Computed values

Within r2SCAN, MoCu2Te4 (space group I-42m, tetragonal) is found to have a volume per atom of 29.0 A^3/atom.
tellurium(I) iodide (space group P-3m1, trigonal) was studied in r2SCAN+D4, where its volume per atom equals 39.3 A^3/atom. Measurements on TeI (P-1) find a volume of 38.50 Å³/atom (diffraction).
ZrMo4C4 (space group C2/m) was studied in PBE0, where its volume per atom equals 11.8 A^3/atom.
Within r2SCAN, Zr5Y2O13 (space group P-1, triclinic) is found to have a volume per atom of 12.1 A^3/atom.